First-principles data

GFN1-xTB (tight binding) predicts that monoclinic In8P6AsSb (space group No. 8) ([001]–[010] shear strain: +3.38%) has an E_strain of -0.894 meV per atom and a stress in shear of 0.662 GPa.
HSE06@PBE predicts that alpha-zirconium nitride chloride (space group No. 59) has a theoretical VBM–CBM gap of 3.14 eV. Measurements on ZrNCl (R-3m) find a band gap of 3.0 eV.
rSCAN gives HfV3N4 (space group P4/mmm) (remark: doubtful: it includes the strain energy of another functional's geometry) a formation energy per atom of -1.35 eV/atom.
GW (G0W0 from PBE) predicts that orthorhombic GeSi3O8 (space group No. 71) has a theoretical direct gap Eg,dir of 6.587 eV.